Calculated properties

Task: estimate the DSH result for a Te atom occupying a Se lattice site (site 2 of 2) in SnSSe in R3m, no. 160 (sublattice concentration 1/8).
Answer: calculated widest gap near the Fermi level 1.111 eV and calculated gap between filled and empty levels 1.111 eV
Experimentally, SnSSe (alloy, P-3m1) has a band gap of 1.59 eV (nanostructure, diffuse reflectance).

Task: estimate the BEEF-vdW result for B<sub>4</sub>AlSbP<sub>2</sub>As<sub>2</sub> in Imm2, no. 44 (remark: doubtful: the cell and its end members may not have kept one structure).
Answer: energy of mixing from B4AlP3As2 and B4AlSb3As2 in the Imm2 structure 23.12 meV/atom

Q: What does DFT-r2SCAN give for Li substituting for Ag in AgAl7 in Fm-3m (1 in 4)?
A: The density of states within about 0.4 eV of the Fermi level is 0.334 states/eV per atom.

Task: estimate the DFT-r2SCAN result for WSr<sub>2</sub>O<sub>5</sub> in C2, no. 5.
Answer: electron effective mass 2.95 m_e

Q: What does DFT-PBEsol give for MnLiNaI<sub>3</sub>Br in P1, no. 1?
A: The calculated band gap is 2.1 eV.

Task: estimate the DFT-HSE06 result for Se substituting for Ge in stannite Cu2HgGeS4 in I-42m (1 in 5) (remark: doubtful: it includes the strain energy of another functional's geometry).
Answer: substitution energy 3.5 eV

Q: What does HISS give for PbSnS3 in Pnma?
A: The calculated smallest direct gap is 1.761 eV.
In experiments on it, the band gap is 1.05 eV (orthorhombic).

Task: estimate the r2SCAN+D3(BJ) result for Zr<sub>4</sub>Se<sub>2</sub>Te<sub>3</sub>S<sub>3</sub> in Cm, no. 8.
Answer: volume 27 Å³/atom